{"formula": "Ru₆WNbSi₄", "sg": "I4/mmm", "case": "+1% strain along [001], no Poisson relaxation", "xc": "DFT (PBEsol)", "average distance from each atom to its closest neighbor [Å]": 2.529, "shortest Nb–neighbor distance in the first coordination shell [Å]": 2.778, "longest Nb–neighbour distance in the first coordination sphere [Å]": 3.268}
{"formula": "InAlSb2", "sg": "R3m", "xc": "r2SCAN meta-GGA", "relative energy vs. the P4̄m2 polymorph [meV per atom]": 6.25}
{"formula": "Al₄CuRu₃", "sg": "P4/mmm", "xc": "DFT-LDA", "remark": "doubtful: it includes the strain energy of another functional's geometry", "ΔEf [eV/atom]": -0.60}
{"formula": "Zn₂Pb₃S₅", "sg": "R3̄m", "xc": "HSE06 hybrid DFT", "calculated direct band gap [eV]": 1.251, "hole effective mass (harmonic mean over directions) [mₑ]": 0.264}
{"formula": "AgMg2GaSe4", "sg": "I-42m", "xc": "DFT (PBEsol)", "compression modulus [GPa]": 53}
{"formula": "PtPdFe₂Mn₂", "sg": "P2/m", "xc": "optPBE-vdW", "remark": "not the ground state", "density of electronic states g(E) within roughly 0.2 eV on either side of the Fermi level [states/eV per atom]": 0.930, "spin polarization near EF [%]": -25.60, "largest single-site spin moment (m_max) [μB]": 3.390}
{"formula": "ZrSc₂N₃", "sg": "Immm", "xc": "r2SCAN meta-GGA", "a-axis length [Å]": 3.202, "unit cell dimension b [Å]": 4.519, "lattice parameter c [Å]": 9.603, "crystal density [g/cc]": 5.334, "average distance from each atom to its closest neighbor [Å]": 2.259}
{"formula": "NiCoSi₂", "sg": "Pmn2₁", "xc": "r2SCAN meta-GGA", "calculated E_gap [eV]": 0.00}
{"formula": "Pd6Au2Mg3Cd", "sg": "I4mm", "case": "on the lattice of Pd6Au2Zn3Cd", "xc": "DFT (PBEsol)", "lowest optical phonon frequency at Γ (imaginary shown as negative) [cm^-1]": 83.43}
{"formula": "MoCoMn₂O₆", "sg": "R3", "xc": "HSE06 hybrid DFT", "remark": "doubtful", "largest single-site spin moment (m_max) [μB]": 2.595}
{"formula": "AlB3SbAs3", "sg": "Pm", "xc": "AM05", "ΔEf [eV/atom]": 0.12}
{"formula": "dititanium nitride", "sg": "P3̄m1", "case": "+2.4% [112̄0]/[11̄00] shear strain", "xc": "HSE06 hybrid DFT", "calculated E_gap [eV]": 0.00}
{"formula": "Ni₅PdPtFe", "sg": "P4/mmm", "xc": "DFT-LDA", "density of electronic states g(E) within roughly 0.2 eV on either side of the Fermi level [states/eV per atom]": 1.286, "spin polarization near EF [%]": -51.15, "largest single-site spin moment (m_max) [μB]": 2.767}
{"formula": "SnAl₂MgO₆", "sg": "R3", "case": "(0001) biaxial strain, ε = +1%", "xc": "DFT (PBEsol)", "lowest optical phonon frequency at Γ (imaginary shown as negative) [cm^-1]": 212.5, "average ε∞": 3.756, "n∞ (orientational average)": 1.938, "optical anisotropy Δn (ne − no)": -0.051}
{"formula": "aluminium", "sg": "Fm3̄m", "xc": "TM", "V/N [Å^3/atom]": 15.7, "experiment": "volume = 16.60 Å³/atom (diffraction)"}
{"formula": "Bi₄AuIn₃", "sg": "I4̄2m", "xc": "PET-OMAD-S (machine-learned potential)", "lowest optical phonon frequency at Γ (imaginary shown as negative) [cm^-1]": 14.10}